Computed values

diantimony tritelluride (Pnma, #62) | PET-OMat-S+D3(BJ) (machine-learned potential) | cell volume per atom 31.8 Å³ per atom [lab value: Sb2Te3 (R-3m): volume 31.24 Å³/atom (diffraction)]
SbB7N8 (Cmm2, #35) | GFN1-xTB (tight binding) | cell volume per atom 8.7 Å³ per atom
GeSnSSe (R3m), -2% biaxial strain in the (0001) plane | DFT (PBEsol) | cell volume per atom 22.3 Å³ per atom
AgScSe2 (I4_1/amd, #141), +1% uniaxial strain along [110] | DFT (PBE) | cell volume per atom 22.7 Å³ per atom
3R-MoSe2 (R3m), -0.75% biaxial strain in the (0001) plane | GFN1-xTB (tight binding) (remark: doubtful: it relaxed to a cell whose proportions differ from the given one's by over 8%) | cell volume per atom 19.9 Å³ per atom
Mn2ZrSnO6 (R3) | DFT (PBEsol) | cell volume per atom 11.8 Å³ per atom
Zr3TiO8 (P-4m2, #115) | revPBE | cell volume per atom 11.5 Å³ per atom
Zr2S3Se (P-3m1) | PBE+D3(BJ) | cell volume per atom 22.2 Å³ per atom
Zr3CN (R3m, #160) | PET-OMAD-S (machine-learned potential) | cell volume per atom 14.7 Å³ per atom
NbCoCu (Imma, #74), +2.4% uniaxial strain along [001] | PET-OMat-S (machine-learned potential) | cell volume per atom 13.4 Å³ per atom
MgCd3Te4 (P3m1, #156), +2% uniaxial strain along [11-20] | DFT-LDA | cell volume per atom 33.2 Å³ per atom
Ga3SbAs2 (P3m1, #156) | MACE-MPA-0 (machine-learned potential) | cell volume per atom 25.7 Å³ per atom
W3MoS6Se2 (P3m1, #156), +3% uniaxial strain along [11-20] | MACE-MPA-0+D3(BJ) (machine-learned potential) | cell volume per atom 18.8 Å³ per atom
Cu4InBi (P-6m2), at 8 GPa | DFT (PBE) | cell volume per atom 15.9 Å³ per atom
CrFeO3 (R32, #155), +0.75% biaxial strain in the (11-20) plane | rigid-ion Morse (force field) | cell volume per atom 9.8 Å³ per atom
fcc Ir (Fm-3m) | DFT (PBE) | cell volume per atom 14.5 Å³ per atom [lab value: volume 14.15 Å³/atom (diffraction)]